ThCr2Si2-type TbFe2Ge2 (I4/mmm): theory against experiment

Net moment: calculated: r2SCAN+SOC 2.125 μB/atom; BEEF-vdW 1.388 μB/atom; PBEsol 1.373 μB/atom | measured: 1.7 μB (saturation moment per atom, in a saturating field, along c, 2 K, SQUID magnetisation at 70 kOe)
Lattice constant c: calculated: PBEsol 9.833 Å | measured: 10.479 Å (ThCr2Si2 type, powder, X-ray diffraction); 10.446 Å (CeAl2Ga2 type)
Lattice constant a: calculated: PBEsol 3.958 Å | measured: 3.976 Å (ThCr2Si2 type, powder, X-ray diffraction); 3.968 Å (CeAl2Ga2 type)